optPBE-vdW predicts that the (010) face of Sr-Cu-Al compound Sr4Cu2Al3 [C2/m] (thickness t = 4.0 Å) has a density of states within about 0.2 eV of the Fermi level of 0.837 states/eV per atom.

r²SCAN gives a neutral Na self-interstitial in Na2Te3Mo3O16 [C2] (calculated in a cell of 24 atoms) (remark: doubtful: the cell isn't fully relaxed) a theoretical widest gap near the Fermi level of 2.389 eV and a theoretical gap between filled and empty levels of 0.321 eV. As measured, undoped Na2Te3Mo3O16 (C2) has a band gap of 2.95 eV.

r²SCAN gives Ni substituting for Nb in WC-type NbN [P-6m2] (1 in 18) a density of states within about 0.4 eV of the Fermi level of 0.163 states/eV per atom.

r²SCAN predicts that K on the Na site in sodium thorium silver selenide Na2ThAg2Se4 [C2/m] (1 of 8 replaced) has a lattice constant a of 15.43 Å, a lattice constant b of 4.249 Å, a lattice constant c of 7.882 Å, a mean distance from the doped site to its 6 nearest neighbours of 3.328 Å and a change in volume per atom of 1.429 %.

HSE predicts that the (11-20) face of Ni-Ag-In compound Ni2AgIn2 [P3m1] (thickness t = 6.4 Å) has a density of states within about 0.2 eV of the Fermi level of 0.442 states/eV per atom.

GGA-PBEsol predicts that the (11-20) surface of MgZnS2 [P3m1] (7.8 Å film) has an electron affinity of 3.34 eV.

BLYP gives a neutral Sc-site vacancy in scandium titanium zinc nitride Sc2TiZnN [P4/mmm] (supercell size: 30 atoms, reference: pure elements) (remark: doubtful: it includes the strain energy of another functional's geometry) a defect formation energy of 2.53 eV.

optPBE-vdW predicts that a neutral Au-on-In antisite in Au-Zn-In compound Au2Zn2In [P4/mbm] (calculated in a cell of 30 atoms) has a density of states within about 0.4 eV of the Fermi level of 0.292 states/eV per atom.